lead fluoride (PbF$_2$) in #225 was studied in DFT-PBE (remark: without LO-TO splitting), where its highest-frequency Γ mode without LO–TO splitting equals 240 cm-1. In the lab, it shows a highest zone-centre phonon of 257 cm⁻¹ (300 K, Raman scattering).
lutetium oxyiodide (LuOI) in #129 (under biaxial strain of -2% in the (001) plane) was studied in PBE+D3(BJ) (remark: without LO-TO splitting), where its highest-frequency Γ mode without LO–TO splitting equals 564 cm-1.
Within DFT (LDA), Pt$_2$CuAl in #123 (+2.4% [001] uniaxial strain) (remark: without LO-TO splitting) is found to have a highest-frequency Γ mode without LO–TO splitting of 264 cm-1.
ZrTaTi$_2$Si$_4$ in #47 was studied in PET-OMAD-S (machine-learned potential) (remark: without LO-TO splitting), where its highest-frequency Γ mode without LO–TO splitting equals 379 cm-1.
TiMoAlC in P-3m1 (+3% biaxial strain in the (0001) plane) was studied in PET-OMat-S (machine-learned potential) (remark: without LO-TO splitting), where its highest-frequency Γ mode without LO–TO splitting equals 608 cm-1.
MgSnS$_2$ in #99 was studied in DFT (LDA) (remark: doubtful; without LO-TO splitting), where its highest-frequency Γ mode without LO–TO splitting equals 369 cm-1.
Within DFT (LDA), a sheet of GaBCO (on the lattice of AlBCO) (remark: without LO-TO splitting) is found to have a highest-frequency Γ mode without LO–TO splitting of 1088 cm-1.
Within PET-MAD-S 1.6 (machine-learned potential), NaAsSeTe in #160 (remark: without LO-TO splitting) is found to have a highest-frequency Γ mode without LO–TO splitting of 220 cm-1.
InSbSe$_2$Te in #160 was studied in r2SCAN+D3(BJ) (remark: without LO-TO splitting), where its highest-frequency Γ mode without LO–TO splitting equals 197 cm-1.
15R-ZnS in R3m (at 6 GPa) was studied in DFT-PBEsol (remark: without LO-TO splitting), where its highest-frequency Γ mode without LO–TO splitting equals 368 cm-1. In experiments on ZnS (F-43m) at ambient pressure, the highest zone-centre phonon is 277 cm⁻¹ (Raman scattering at room temperature).
Within MACE-MPA-0 (machine-learned potential), Li$_3$GaO$_3$ in #155 (remark: without LO-TO splitting) is found to have a highest-frequency Γ mode without LO–TO splitting of 699 cm-1.
zinc-blende ZnO (under biaxial strain of -1% in the (111) plane) was studied in PET-MAD-S 1.6 (machine-learned potential) (remark: without LO-TO splitting), where its highest-frequency Γ mode without LO–TO splitting equals 401 cm-1. As measured, unstrained ZnO (P63mc) has a highest zone-centre phonon of 551.7 cm⁻¹ (single crystal, 10 K, inelastic neutron scattering).
Within PET-MAD-S 1.6 (machine-learned potential), CaZn2N2 in P-3m1 (remark: without LO-TO splitting) is found to have a highest-frequency Γ mode without LO–TO splitting of 467 cm-1.
Within DFT-PBEsol, Ga4Al2P5Sb in Pm (on the lattice of Ga4Al2As5Sb) (remark: without LO-TO splitting) is found to have a highest-frequency Γ mode without LO–TO splitting of 393 cm-1.
LaYOsMg in F-43m was studied in DFT-PBE (remark: doubtful; without LO-TO splitting), where its highest-frequency Γ mode without LO–TO splitting equals 195 cm-1.
Within DFT-PBEsol, cadmium metasilicate (CdSiO$_3$) in #155 (constrained to the ZnSiO$_3$ lattice) (remark: without LO-TO splitting) is found to have a highest-frequency Γ mode without LO–TO splitting of 960 cm-1.
Li3Bi in P63/mmc was studied in vdW-DF2 (remark: without LO-TO splitting), where its highest-frequency Γ mode without LO–TO splitting equals 391 cm-1.
CdHgSSe in #160 was studied in DFT-PBE (remark: without LO-TO splitting), where its highest-frequency Γ mode without LO–TO splitting equals 243 cm-1.
cubic CaMoO$_3$ (constrained to the SrMoO$_3$ lattice) was studied in DFT-r2SCAN (remark: without LO-TO splitting), where its highest-frequency Γ mode without LO–TO splitting equals 627 cm-1.
In$_5$NAs$_4$ in #160 was studied in GFN1-xTB (tight binding) (remark: without LO-TO splitting), where its highest-frequency Γ mode without LO–TO splitting equals 431 cm-1.
AuTlTe$_2$ in #119 was studied in DFT-PBEsol (remark: without LO-TO splitting), where its highest-frequency Γ mode without LO–TO splitting equals 139 cm-1.
Within PET-MAD-S 1.6 (machine-learned potential), In$_4$PSb$_3$ in #8 (remark: without LO-TO splitting) is found to have a highest-frequency Γ mode without LO–TO splitting of 293 cm-1.
Sn3Ge4S7 in C2/m was studied in PET-OMat-S (machine-learned potential) (remark: without LO-TO splitting), where its highest-frequency Γ mode without LO–TO splitting equals 236 cm-1.
Within DFT-PBE, GaBP2 in P3m1 (-2% uniaxial strain along [0001]) (remark: without LO-TO splitting) is found to have a highest-frequency Γ mode without LO–TO splitting of 720 cm-1.
Within DFT-PBE, InScN$_2$ in #115 (remark: without LO-TO splitting) is found to have a highest-frequency Γ mode without LO–TO splitting of 572 cm-1.
CuPt-ordered GaAlAs$_2$ in #160 (-0.75% [0001] uniaxial strain) was studied in DFT-r2SCAN (remark: without LO-TO splitting), where its highest-frequency Γ mode without LO–TO splitting equals 368 cm-1.
Within MACE-MPA-0+D3(BJ) (machine-learned potential), KBaTiNbO$_6$ in #216 (remark: without LO-TO splitting) is found to have a highest-frequency Γ mode without LO–TO splitting of 816 cm-1.
Within SevenNet-l3i5 (machine-learned potential), alpha-germanium telluride in #160 (at a pressure of 6 GPa) (remark: doubtful; without LO-TO splitting) is found to have a highest-frequency Γ mode without LO–TO splitting of 33 cm-1. In experiments on GeTe (rhombohedral, R3m) at ambient pressure, the highest zone-centre phonon is 140 cm⁻¹ (A1 mode, Raman).
Within MACE-MPA-0 (machine-learned potential), RhCu$_3$Al$_8$ in #5 (remark: without LO-TO splitting) is found to have a highest-frequency Γ mode without LO–TO splitting of 335 cm-1.
Within PET-MAD-S 1.6 (machine-learned potential), YAg2GaH8 in I-4 (remark: without LO-TO splitting) is found to have a highest-frequency Γ mode without LO–TO splitting of 1839 cm-1.
Within DFT-PBEsol, wurtzite silicon carbide (+1.5% (0001) biaxial strain, out-of-plane dimension fixed) (remark: without LO-TO splitting) is found to have a highest-frequency Γ mode without LO–TO splitting of 811 cm-1. Measurements on unstrained SiC (3C (zinc blende), F-43m) find a highest zone-centre phonon of 797.5 cm⁻¹ (292 K, FTIR reflectance).
SiCO$_4$ in #65 was studied in DFT (LDA) (remark: without LO-TO splitting), where its highest-frequency Γ mode without LO–TO splitting equals 1002 cm-1.